Simulation summary

Compound; Space group; Case; measured; Theory; Remark; Result
AlSiTe3; C2/m; -; -; rVV10; without LO-TO splitting; highest zone-center phonon frequency 467 cm⁻¹
YSc2GaN4; Pmm2, No. 25; -; -; HSE06; -; lowest optical phonon at the zone centre (negative if imaginary) 119.9 cm⁻¹
Ti3NbC3N; Amm2, No. 38; -; -; SevenNet-l3i5 (machine-learned potential); -; "shear modulus (Hill average) 167.0 GPa; Young's modulus (Hill average) 413.4 GPa; Poisson's ratio (Hill average) 0.238; longitudinal speed of sound in a polycrystal 9.222 km/s; transverse speed of sound in a polycrystal 5.407 km/s; elastic Debye temperature 817.2 K"
MnAu4; I4/m, No. 87; -; saturation moment per atom 0.83 μB (macroscopic magnetization); r2SCAN+SOC; -; net magnetic moment 0.9 μB per atom
CaZnBiH; P3m1, No. 156; -; -; MS0; -; volume 21 Å³ per atom
SnGeSSe3; P3m1, No. 156; -; -; PET-OMat-S+D3(BJ) (machine-learned potential); -; volume 23 Å³ per atom
L12 TiIr3; Pm-3m, No. 221; +2% isotropic strain within the (111) plane; -; MS2; -; "density of states within about 0.2 eV of the Fermi level 0.688 states/eV per atom; mean Fermi velocity 4.636 10⁵ m/s; energy relative to the unstrained cell 25.70 meV/atom; mean in-plane stress, positive in tension 13.73 GPa"
Cs2HfCl4Br2; C2/m, No. 12; -; -; optB88-vdW; -; formation energy -2.3 eV per atom
BeZnPbTe3; Cc, No. 9; -; -; r2SCAN; -; volume 30 Å³ per atom
ZrSnS3Se; P3m1, No. 156; -; -; r2SCAN+rVV10; -; lowest optical phonon at the zone centre (negative if imaginary) 25.48 cm⁻¹
PS; C2/c; at 2 GPa; PS (C2/c) at ambient pressure: volume 23.57 Å³/atom (diffraction); r2SCAN+D3(BJ); -; volume 21 Å³ per atom
SrLa2Te2F4; I4/mmm, No. 139; -; -; r2SCAN+SOC; -; volume 21 Å³ per atom
Ir5Pt3; P4/mmm, No. 123; -; -; r2SCAN; -; volume 15 Å³ per atom
PbSc2RuO6; R3, No. 146; +2% isotropic strain within the (0001) plane; -; PBEsol; -; lowest optical phonon at the zone centre (negative if imaginary) 64.01 cm⁻¹
Sc3GaAl2N6; P-3m1, No. 164; -; -; LDA; -; formation energy -1.7 eV per atom
Li6OTe2; Fm-3m, No. 225; -; -; GW (G₀W₀@HSE06); -; calculated smallest direct gap 2.594 eV